Computed values

Q: What does r2SCAN give for Ca1 Mg4 Sn2 [R3̄m]?
A: The formation energy per atom is -0.29 eV/atom.

Task: estimate the r2SCAN result for Fe5 O12 Si3 [Cc].
Answer: formation energy per atom -2.10 eV/atom

Q: What does r2SCAN give for SmAuPb [P63mc]?
A: The formation energy per atom is -0.79 eV/atom.

Task: estimate the r2SCAN result for Lu2Be2GeO7 [P-421m].
Answer: formation energy per atom -3.08 eV/atom

Task: estimate the r2SCAN result for L10 TiRh.
Answer: formation energy per atom -0.79 eV/atom
Experimentally, TiRh (phase not stated) has a formation enthalpy of -143 kJ/mol (calorimetry at 1400 K, high-temperature mixing calorimetry).

Q: What does r²SCAN+rVV10 give for double perovskite La₂MgTiO₆?
A: The formation energy per atom is -3.63 eV/atom.

Task: estimate the r²SCAN+rVV10 result for Ag2 S2 Sn1 Te2 Zn1 [Fmm2].
Answer: formation energy per atom -0.30 eV/atom

Task: estimate the r2SCAN result for Cs1 F4 Tl1 [Pbcm].
Answer: formation energy per atom -2.41 eV/atom

Q: What does r2SCAN give for Al1 Si1 Te3 [P3̄1m]?
A: The formation energy per atom is -0.34 eV/atom.

Q: What does r²SCAN+rVV10 give for Ir1 Lu3 [Pnma]?
A: The formation energy per atom is -0.65 eV/atom.

Task: estimate the r2SCAN result for Dy6 Mo1 O12 [R3̄].
Answer: formation energy per atom -3.59 eV/atom

Q: What does r²SCAN+rVV10 give for Sc4As2O [I4/mmm]?
A: The formation energy per atom is -1.77 eV/atom.

Q: What does PBE0 give for As2 Ba2 O11 Te1 Zn2 [P2₁/c]?
A: The formation energy per atom is -1.87 eV/atom.

Task: estimate the r2SCAN result for Ca1 O4 Sc2 [Cmcm].
Answer: formation energy per atom -3.68 eV/atom

Task: estimate the r2SCAN result for Pd15 U1 Y4 [P4/mmm].
Answer: formation energy per atom -0.85 eV/atom

Q: What does r²SCAN+U+rVV10 give for B3 La1 Ni1 O7 [Cmme]?
A: The formation energy per atom is -2.79 eV/atom.

Task: estimate the r²SCANh result for Ge8 Mg16 P32 Sn7 Ti1 [I4̄].
Answer: formation energy per atom -0.43 eV/atom

Task: estimate the r²SCAN+rVV10 result for Cu1 La3 Si2 [Pnma] (spin polarization neglected).
Answer: formation energy per atom -0.63 eV/atom

Task: estimate the r²SCAN+rVV10 result for Ge1 Se1 Sn4 Te4 [R3m].
Answer: formation energy per atom -0.25 eV/atom

Task: estimate the r²SCANh result for Cu1 Li16 S32 Tl15 Zn16 [P1] (spin polarization neglected).
Answer: formation energy per atom -0.95 eV/atom

Task: estimate the r²SCAN+rVV10 result for Ge7 Os1 Te16 [I4̄].
Answer: formation energy per atom 0.04 eV/atom

Task: estimate the r²SCAN+U result for LuY7Cr8Te8O48 [P-1].
Answer: formation energy per atom -2.41 eV/atom

Task: estimate the r²SCAN+rVV10 result for Al2 Be1 O4 [Pnma].
Answer: formation energy per atom -3.29 eV/atom
Measurements on Al2 Be1 O4 (Pnma) find a formation enthalpy of -2298.5 kJ/mol, or -3.4032 eV/atom (chrysoberyl, 298 K).

Q: What does r²SCAN+rVV10 give for La12MgNi6 [Im-3]?
A: The formation energy per atom is -0.21 eV/atom.

Q: What does rev-vdW-DF2 give for CdSbI [Cmcm]?
A: The formation energy per atom is -0.26 eV/atom.

Q: What does r2SCAN give for double perovskite Ca₂NiWO₆?
A: The formation energy per atom is -2.63 eV/atom.

Task: estimate the r2SCAN result for Nd2 Te1 Zn2 [R3̄m].
Answer: formation energy per atom -0.92 eV/atom

Task: estimate the r2SCAN result for S4 Sr1 Y2 [Pnma].
Answer: formation energy per atom -2.46 eV/atom

Q: What does r2SCAN give for Ca1 Ni6 Si4 [P6̄m2]?
A: The formation energy per atom is -0.58 eV/atom.

Task: estimate the r²SCAN+rVV10 result for Ag1 Se1 Tl1 [Pnma].
Answer: formation energy per atom -0.30 eV/atom
Experiment gives it a formation enthalpy of -74.3 kJ/mol, or -0.2567 eV/atom (298 K, EMF).

Task: estimate the r2SCAN result for CaFe2O4-type CaGa₂O₄.
Answer: formation energy per atom -2.45 eV/atom

Q: What does r2SCAN give for orthorhombic perovskite DyCoO₃?
A: The formation energy per atom is -2.64 eV/atom.